Computed values

LDA predicts that BaFCl in P4/nmm has an elastic constant C33 of 77.00 GPa, an elastic constant C44 of 21.64 GPa, a Poisson's ratio (Hill average) of 0.324, a longitudinal speed of sound in a polycrystal of 4.204 km/s, a transverse speed of sound in a polycrystal of 2.147 km/s and an elastic Debye temperature of 255.8 K. Experimentally, BaFCl (P4/nmm) has a C33 of 65.6 GPa (sound velocities) and a C44 of 20.4 GPa (sound velocities). rev-vdW-DF2 gives a 2D sheet of ordered Sn0.5Ge0.5S (uniaxial strain εyy = +1.5%, y in-plane and ⊥ shortest lattice vector) a transverse strain in the plane of -0.642 %. PBE gives RuCoSi4 in P4/mmm, #123 (8 GPa) a lattice constant a of 3.694 Å, a lattice constant c of 5.869 Å, a density of 5.647 g/cm³, a mean distance to the nearest neighbour of 2.304 Å, a shortest distance from Si to its first shell of neighbours of 2.276 Å and a longest distance from Si to its first shell of neighbours of 2.658 Å. HSE06@PBE gives β-Ge3N4 in P63/m a calculated band gap of 3.61 eV. LDA gives Ag2PbSnO4 in P-3m1 (at 4 GPa) a lattice constant a of 3.350 Å, a lattice constant c of 12.64 Å, a density of 8.187 g/cm³, a mean distance to the nearest neighbour of 2.068 Å and a mean distance from the Sn site to its 6 nearest neighbours of 2.180 Å. r2SCAN+rVV10 predicts that ordered VW0.5Mo0.5S4 in P-6m2, #187 (remark: doubtful: it includes the strain energy of another functional's geometry) has a formation energy of -1.06 eV/atom. PBE gives ordered In0.5Ga0.25Al0.25N in Pm, #6 a volume of 13.5 Å³/atom. PET-OMat-S (machine-learned potential) predicts that Pt3PdGeSi3 in Pm (remark: without LO-TO splitting) has a highest zone-center phonon frequency of 380 cm-1. PET-OMAD-S (machine-learned potential) gives Rb2PtCl4 in P4/mmm an elastic constant C44 of 7.64 GPa, a Poisson's ratio (Hill average) of 0.247, a longitudinal speed of sound in a polycrystal of 2.414 km/s, a transverse speed of sound in a polycrystal of 1.399 km/s and an elastic Debye temperature of 146.2 K. LDA predicts that In4GaAlAs6 in P3m1, #156 has a lattice constant a of 4.174 Å, a lattice constant c of 20.47 Å, a density of 5.406 g/cm³, a mean distance to the nearest neighbour of 2.523 Å, a shortest distance from Al to its first shell of neighbours of 2.438 Å and a longest distance from Al to its first shell of neighbours of 2.513 Å. SevenNet-0 (machine-learned potential) predicts that TiBiFe2O6 in R3, #146 (remark: not the ground state) has a bulk modulus of 112 GPa. r2SCAN gives a 2D sheet of TaWSe4 (uniaxial Δa/a0 = +4.8% at fixed transverse dimensions, with a the shortest lattice vector) a density of states within about 0.2 eV of the Fermi level of 0.419 states/eV per atom.